DFT results

At the r²SCAN level, orthorhombic PtSc (space group Pnma) shows a cell volume per atom of 18.5 Å³/atom. In the lab, PtSc (Pm-3m) shows a volume of 17.48 Å³/atom (diffraction).